DFT results

When C7H8S2 (P1) is calculated with r2SCAN+D4, the crystal density is 1.37 g/cm^3.

We ran PBE on LaAsTe (#129) and found that its computed band gap is 0.0 eV.

When Cs2SrMgBi2 (#72) is calculated with r2SCAN+rVV10, the compression modulus is 17 GPa.

We ran r²SCAN on Hf2Os3P (#194) and found that its magnetization M is 0.0 μ_B/atom.

We ran RPBE against the same structure on KCdAs (#194) (compare: structure) and found that its RPBE energy relative to the lower-energy structure reported for its trial is -9 meV/atom.

In experiments on CdPd3O4 (Pm-3n), the volume is 11.83 Å³/atom (diffraction). We ran PBE on CdPd3O4 (Pm-3n) and found that its average volume per atom is 12 Å^3/atom.

When Be5O2N2 (P63/mmc) is calculated with PBE, the computed smallest direct band-gap energy Eg,dir is 5.18 eV.

When SrRh3Ga2 (#191) is calculated with PBEsol with the coupling to phonons, the γ is 11.72 mJ/(mol K²).

We ran r2SCAN+rVV10 on Sc2ClF5 (C2/m) and found that its magnetization M is 0.0 μ_B/atom.

When K2GeAs2 (#72) is calculated with r²SCAN, the crystal density is 3.23 g/cm^3, the energy relative to the most stable decomposition products is -39 meV/atom and the cohesive energy per atom is 2.78 eV/atom.

When In3Te4 (R-3m) is calculated with r2SCAN+rVV10, the magnetization M is 0.0 μ_B/atom.

When MnAs2 (#12) is calculated with r²SCAN (remark: the magnetic order is undecided), the magnetization M is 0.0 μ_B/atom.

When BaPtSn3 (#107) is calculated with PBE, the magnetization M is 0.0 μ_B/atom.

We ran r²SCAN on NaB2F7 (#5) and found that its shear modulus of elasticity is 5.6 GPa and its Young's modulus E is 13 GPa.

We ran r2SCAN+U on GdAlWO6 (P-31c) (remark: the magnetic order is undecided) and found that its magnetization M is 0.8 μ_B/atom.

When Pb2MgF6 (P-3) is calculated with r2SCAN+rVV10, the magnetization M is 0.0 μ_B/atom.